crystal; space group; system; experiment; method; result
monoclinic AgCNS; -; -; -; mBEEF; theoretical minimum direct energy gap 3.054 eV
Nb2TaBa4LiO12; I4/mmm, tetragonal; fixed LiSr4TaNb2O12 cell; -; MN15; theoretical minimum direct energy gap 5.882 eV
AgHgPS4; I-4; on the lattice of NaHgPS4; unstrained AgHgPS4 (Pc): band gap = 2.63 eV (optical band gap); HSE06 hybrid DFT; "theoretical minimum direct energy gap 2.626 eV; harmonic mean of the directional hole effective masses 0.882 m₀"
PbSiTeO6; P-6c2, hexagonal; -; -; mBJ; theoretical minimum direct energy gap 4.016 eV